Computed values

| Crystal | Symmetry | Method | Remark | Result | experimental value |
|---|---|---|---|---|---|
| tetragonal Ba1 K2 O7 Sb2 | I4/mmm, No. 139 | HSE06 | - | calculated band gap E$_{g}$ 1.7 eV | - |
| hexagonal Ir6 Mn1 Ru1 | P$\bar{6}$m2, No. 187 | r2SCAN | - | magnitude of m$_{s}$(Mn) with SOC 3.51 μB | - |
| monoclinic C$_{6}$H$_{4}$BClF$_{3}$NO$_{2}$ | C2/c, No. 15 | r2SCAN+rVV10 | - | mean atomic volume 11 Å^3/atom | volume 12.17 Å³/atom (120 K, diffraction) |
| Sc2HfZn | P4/mmm | r2SCAN | - | bulk modulus B 80 GPa | - |
| Ta3Nb4W | P4/mmm | r2SCAN | - | 400–700 nm absorption cross section per volume of a sphere in water in the small-particle limit 14 μm²/μm³; 700–1350 nm absorption cross section per volume of a sphere in water in the small-particle limit 5.3 μm²/μm³ | - |
| monoclinic Al3 Pt7 | C2/m, No. 12 | r2SCAN | - | occupation n_5d per Pt atom 9.0; centroid of the occupied Pt 5d PDOS (E$_{F}$ = 0) -3.59 eV; occupation n_3p per Al atom 2.1; centroid of the occupied Al 3p PDOS (E$_{F}$ = 0) -4.95 eV | - |
| triclinic Rb2 Si1 Te3 | P$\bar{1}$, No. 2 | r2SCAN+rVV10 | - | occupation n_4p per Rb atom 6.0; Rb 4p-band center vs. VBM (occupied states) -10.83 eV; occupation n_3p per Si atom 2.5; occupation n_5s per Te atom 1.8; Te 5s-band center vs. VBM (occupied states) -10.07 eV; occupation n_5p per Te atom 4.7 | - |
| rhombohedral Cl6 Hg1 Pb1 Tl2 | R3, No. 146 | r2SCAN+rVV10 | - | principal component of the electric field gradient at the lead site 5.73 ×10²¹ V/m²; asymmetry parameter of the electric field gradient at Pb 0.00 | - |
| orthorhombic Ag2 Ga1 Zn1 | Imm2, No. 44 | r2SCAN | - | mean atomic volume 16 Å^3/atom | - |
| Au5Al2Bi | Immm | r2SCAN | elastically unstable | elastic stiffness C44 -32.1 GPa; elastic stiffness C55 9.5 GPa; elastic stiffness C66 17.6 GPa | - |
| CaAg4Cl6 | Cm | r2SCAN+rVV10 | - | hole effective mass along the a axis 0.78 m0; hole eff. mass (b direction) 18 m0; m$_{h}$* (⊥ ab plane) 35 m0 | - |
| pyrochlore bismuth pyrotitanate | - | r2SCAN | - | occupation n_2p per O atom 5.0; O 2p-band center vs. VBM (occupied states) -2.31 eV | - |